Computed values

1. Hf₂SSe₃ (space group P3̄m1): PBE+D3(BJ) average volume per atom 23.5 A^3/atom
2. YLiOTe (space group P3m1): MACE-MPA-0 (machine-learned potential) average volume per atom 21.2 A^3/atom
3. Nb6BiSb (space group Pm-3): PBEsol average volume per atom 18.3 A^3/atom
4. intermetallic Mg₅Al (space group P2/m): PBE average volume per atom 21.7 A^3/atom
5. intermetallic Sr₅Hg₄Al (space group P4/mmm): SevenNet-l3i5 (machine-learned potential) average volume per atom 32.1 A^3/atom
6. Rb₂PtS₂ (rubidium platinum sulfide) (space group Immm), (001)-plane biaxial strain: +3%: PET-OMAD-S (machine-learned potential) average volume per atom 26.8 A^3/atom; vs measured: unstrained Rb2PtS2 (Immm): volume 26.33 Å³/atom (diffraction)
7. wurtzite aluminum nitride (space group P6₃mc): LDA average volume per atom 10.2 A^3/atom; vs measured: volume 10.43 Å³/atom (diffraction)
8. intermetallic Sc₄Mn₇Al (space group P3̄m1), uniaxially strained by -3% along [112̄0]: PET-OMAD-S (machine-learned potential) average volume per atom 13.7 A^3/atom
9. Sr₂TiRuO₆ (strontium titanium ruthenium oxide) (space group P4/mcc): PBE average volume per atom 12.3 A^3/atom
10. Hf2GeO6 (space group Immm): PBE average volume per atom 10.5 A^3/atom
11. Sc₃Al₂N₅ (scandium aluminum nitride) (space group Immm), (001)-plane biaxial strain: -0.5%: PET-OMat-S (machine-learned potential) average volume per atom 10.4 A^3/atom
12. As₂AlB₃N₆ (space group P3m1), 2 GPa: GFN1-xTB (tight binding) average volume per atom 10.3 A^3/atom
13. HfTaCSi (space group R3m): PBEsol average volume per atom 14.4 A^3/atom
14. Hg₂AsBr (space group P3m1): PBE average volume per atom 34.1 A^3/atom
15. TiSn2Se6 (space group R-3): PBE+D3(BJ) average volume per atom 23.9 A^3/atom
16. Ga₃Al₃N₅P (space group P3m1), uniaxially strained by -1% along [11̄00]: PBE average volume per atom 12.4 A^3/atom
17. B1 lanthanum arsenide, 1 GPa: MACE-MPA-0 (machine-learned potential) average volume per atom 29.4 A^3/atom; vs measured: LaAs (Fm-3m) at ambient pressure: volume 29.09 Å³/atom (diffraction)
18. WTi₃O₈ (tungsten titanium oxide) (space group C2/m), (010)-plane biaxial strain: +1.5%: CHGNet 0.3.0 (machine-learned potential) average volume per atom 11.3 A^3/atom
19. NbWCN (space group Pmma): r2SCAN average volume per atom 10.5 A^3/atom
20. rhombohedral bismuth, (0001)-plane biaxial strain: -1.5%: PBEsol average volume per atom 34.0 A^3/atom; vs measured: unstrained Bi (R-3m): volume 35.39 Å³/atom (diffraction)
21. GeSi₃O₈ (space group P2/m), (001)-plane biaxial strain: +1%: rigid-ion Morse (force field) average volume per atom 8.7 A^3/atom
22. InGa₃Se₄ (indium gallium selenide) (space group P3m1), uniaxially strained by -1.5% along [112̄0]: PET-OMat-S+D3(BJ) (machine-learned potential) average volume per atom 25.4 A^3/atom
23. PdBrCl (space group Cc): rev-vdW-DF2 average volume per atom 25.2 A^3/atom
24. intermetallic SmCo₂Zn (space group P6₃/mmc): PBE average volume per atom 15.9 A^3/atom